First-principles data

AlC2W3 (space group P63/mmc) was studied in PET-OMat-S (machine-learned potential), where its volume equals 12.5 Å³/atom.
Within DFT-PBE, ordered Zr0.25Ti0.75O2 (space group C222) (-1% uniaxial strain along [001]) is found to have a volume of 12.4 Å³/atom.
Within PBE+D3(BJ), HfS2Se2W (space group Pm) is found to have a volume of 20.4 Å³/atom.
Within DFT-r2SCAN, rock salt CHf is found to have a volume of 12.4 Å³/atom.
Within DFT (LDA), IrCu6Al (space group R-3m) is found to have a volume of 11.8 Å³/atom.
ordered GaP0.5Sb0.5 (space group R3m) was studied in DFT-r2SCAN, where its volume equals 24.4 Å³/atom.
Within AM05, fcc Fe (space group Fm-3m) (remark: not the ground state; doubtful) is found to have a volume of 9.8 Å³/atom. Experiment gives Fe (Fm-3m) a volume of 11.58 Å³/atom (diffraction).
Within PET-OMAD-S (machine-learned potential), O2Si (space group Ima2) (+1% uniaxial strain along [100]) is found to have a volume of 18.2 Å³/atom. When unstrained O2Si (P3221) is measured, the volume is 12.54 Å³/atom (diffraction).
As3Cd2Cl3Si2 (space group Cm) was studied in rev-vdW-DF2, where its volume equals 22.4 Å³/atom.
Within GFN1-xTB (tight binding), GaN (space group P-6m2) is found to have a volume of 11.7 Å³/atom. Experiment gives GaN (P63mc) a volume of 11.52 Å³/atom (diffraction).
HgSb2Si (space group R3m) (at 3 GPa) was studied in DFT-PBE, where its volume equals 30.3 Å³/atom.
Ni2Si4TiZr (space group Pm) (+3% biaxial strain in the (010) plane) was studied in DFT (LDA), where its volume equals 13.7 Å³/atom.
Se (space group P3121) (+1.5% uniaxial strain along [0001]) was studied in PBEsol+D3(BJ), where its volume equals 22.1 Å³/atom. In the lab, unstrained Se (P3121) shows a volume of 26.10 Å³/atom (diffraction).
S2Se2TiW (space group P3m1) was studied in GFN1-xTB (tight binding) (remark: doubtful: it relaxed to a cell whose proportions differ from the given one's by over 8%), where its volume equals 17.7 Å³/atom.
Pb6S5Se (space group C2/m) (at 4 GPa) was studied in DFT-PBEsol, where its volume equals 24.5 Å³/atom.
TiNiSi4 (space group Amm2) was studied in SevenNet-l3i5 (machine-learned potential), where its volume equals 13.4 Å³/atom.
Within DFT-PBEsol, MnTe (space group P63/mmc) is found to have a volume of 21.1 Å³/atom. Experiment gives MnTe (Fm-3m) a volume of 26.73 Å³/atom (diffraction).
ZrWSn2Se4S4 (space group C2/m) (+1.5% biaxial strain in the (100) plane) was studied in DFT-r2SCAN, where its volume equals 25.8 Å³/atom.
1T-PdTe2 (-3% biaxial strain in the (0001) plane) was studied in PET-OMAD-S (machine-learned potential), where its volume equals 23.4 Å³/atom. When unstrained PdTe2 (P-3m1) is measured, the volume is 23.90 Å³/atom (113 K, diffraction).
Ge4Ni2PdRu (space group Pm) (+1% biaxial strain in the (001) plane) was studied in DFT-r2SCAN, where its volume equals 14.6 Å³/atom.
Within PET-MAD-S 1.6 (machine-learned potential), ClCs2PRb2 (space group R-3m) is found to have a volume of 45.8 Å³/atom.
Within DFT-PBE, AsGa5InP5 (space group P3m1) (+2% uniaxial strain along [0001]) is found to have a volume of 22.5 Å³/atom.
Ag3Co3MnO8 (space group R-3m) was studied in PBE+U, where its volume equals 11.3 Å³/atom.
Within DFT-PBEsol, AlAsGaP (space group Pmm2) (at 4.5 GPa) is found to have a volume of 20.4 Å³/atom.